DFT results

r2SCAN run on Mo2Hf (P6_3/mmc) finished: formation energy = -0.16 eV per atom [experiment: Mo2Hf (Fd-3m): formation enthalpy = -19.2 kJ/mol (powder, high-temperature direct synthesis calorimetry)]
r2SCAN run on Cu3SnP7 (P21/m) finished: formation energy = -0.15 eV per atom
r²SCAN+rVV10 run on Os3Sc12Br16 (P-1) finished: formation energy = -1.51 eV per atom
r²SCAN+rVV10 run on UCs4Se4 (I-42m) finished: formation energy = -1.41 eV per atom
r2SCAN run on MoLaN3 (Pm) finished: formation energy = -1.09 eV per atom
r2SCAN run on Ti6MnAs2 (P-62m) finished: formation energy = -0.63 eV per atom
r2SCAN run on Pt3Sn (P63/mmc) finished: formation energy = -0.31 eV per atom [experiment: Pt3Sn (Pm-3m): formation enthalpy = -200.8 kJ/mol (298 K, direct calorimetry)]
r²SCAN+U run on FeCu2O4 (I4_1/amd) finished: formation energy = -1.04 eV per atom
r2SCAN run on Sr2TeO5 (Cmcm) finished: formation energy = -2.21 eV per atom
r2SCAN run on Ce6C2NCl3 (C2/m) finished: formation energy = -1.44 eV per atom
r²SCAN+U run on CrP2O7 (P2_1) finished: formation energy = -2.30 eV per atom
r2SCAN run on MgNdSi2 (I4_1/amd) finished: formation energy = -0.58 eV per atom
r²SCAN+rVV10 run on RhNi2Te6 (P-31m) finished: formation energy = -0.32 eV per atom
r2SCAN run on Y3Rh4In (R-3m) finished: formation energy = -0.82 eV per atom
r2SCAN run on LaPtAl4 (Cmcm) finished: formation energy = -0.79 eV per atom
r2SCAN run on Eu3IrO7 (Cmcm) finished: formation energy = -2.48 eV per atom
r²SCAN+rVV10 run on AlLa6Te2 (P-62m) finished: formation energy = -0.91 eV per atom
r²SCAN+rVV10 run on Ba2AsTe5 (Cm) finished: formation energy = -0.98 eV per atom
r2SCAN run on ZrPdCuZn (F-43m) finished: formation energy = -0.42 eV per atom
r²SCAN+rVV10 run on Nb4IrCo2Se12 (C2/m) finished: formation energy = -0.76 eV per atom
r2SCAN run on Zr3Si (I4/mmm) finished: formation energy = -0.32 eV per atom [experiment: Zr3Si (P42/n): formation enthalpy = -52 kcal/mol (single crystal, 298.15 K)]
r2SCAN run on ZnAuPtY (R3m) finished: formation energy = -0.84 eV per atom
r2SCAN run on CoMn5Ta6 (Immm) finished: formation energy = -0.13 eV per atom
r2SCAN run on Pt2Ir4Rh3 (C2/m) finished: formation energy = -0.01 eV per atom
r2SCAN run on Y16Mg3Ni4Al (R3m) finished: formation energy = -0.21 eV per atom
r2SCAN run on GaNb5Ta2 (I4/mmm) finished: formation energy = -0.05 eV per atom
r2SCAN run on Ga4AuPt2 (C2/m) finished: formation energy = -0.53 eV per atom
r2SCAN run on Al3Ni4Mg (R-3m) finished: formation energy = -0.54 eV per atom
r2SCAN run on Y2Ag6Al (P-3m1) finished: formation energy = -0.23 eV per atom
r2SCAN run on MoCaON2 (P1) finished: formation energy = -1.46 eV per atom
r2SCAN run on GaFeNaH6 (P312) finished: formation energy = -0.07 eV per atom
r2SCAN run on GaZn2Fe6 (C2/m) finished: formation energy = 0.02 eV per atom